DFT results

GeMgO3 (R32) by GW (G0W0@HSE06) -> computed VBM–CBM gap 6.19 eV; vs measured: GeMgO3 (Pbca): optical gap 5.68 eV (polycrystal, 295 K, diffuse reflectance)
N3Ti2Zr (P-6m2) by PBEsol -> E_f -1.79 eV/atom
Al2S2Te (I4_1md) by PET-OMAD-S (machine-learned potential) (remark: without LO-TO splitting) -> highest optical phonon frequency at Γ 474 cm-1
O2Ti (Pmmn) by PBEsol (remark: doubtful: two programs disagree under PBEsol) -> E_f -3.10 eV/atom; vs measured: O2Ti (O2Ti type): formation enthalpy -945 kJ/mol
Pt2Ru4TaW (C2/m) by PET-MAD-S 1.6 (machine-learned potential) -> bulk modulus B 271 GPa
H6OsTh (R-3m), pressurized to 2 GPa by HSE06 -> lowest zone-centre optic mode frequency (negative when imaginary) 67.85 cm-1
Ba3NiO4 (R-3c), +2.4% uniaxial strain along [11-20], other dimensions held by r2SCAN (remark: without LO-TO splitting) -> highest optical phonon frequency at Γ 590 cm-1
Ag2GeSeTe2 (Cmc2_1) by LDA (remark: without LO-TO splitting) -> highest optical phonon frequency at Γ 234 cm-1
CSY2 (R3m), -1.5% (11-20) biaxial strain by HSE06 -> computed Eg^dir 1.001 eV
GePb4Te5 (I4/mmm) by HSE06 -> computed Eg^dir 1.154 eV
HfVW2 (F-43m) by PET-OMAD-S (machine-learned potential) (remark: without LO-TO splitting) -> highest optical phonon frequency at Γ 231 cm-1
CsK2O8P2Sc (P-3m1), -2.4% axial strain in the [11-20] direction by PBEsol -> atomic volume 14.5 Å³ per atom; vs measured: unstrained CsK2O8P2Sc (P-3m1): volume 14.72 Å³/atom (293 K, diffraction)